Lattice constant a: theory against experiment

I-AuBr. Calculations give 7.021 Å with PBE+D3(BJ) and 7.052 Å with DFT-PBEsol. In the lab it is 6.94 Å (diffraction).

Pr3Ni13B2 (P6/mmm). Calculations give 5.039 Å with DFT-PBE. Measurements give 5.019 Å (298 K) and 5.048 Å (298 K).

Ir2Zn11 (I-43m). Calculations give 8.987 Å with DFT-PBEsol. Experiment gives 9.107 Å (diffraction).

L12 TiZn3 (Pm-3m). Calculations give 3.881 Å with DFT (r2SCAN), 3.922 Å with DFT-PBE and 3.856 Å with DFT-PBEsol. In the lab it is 3.932 Å (Cu3Au type (L1_2), X-ray diffraction).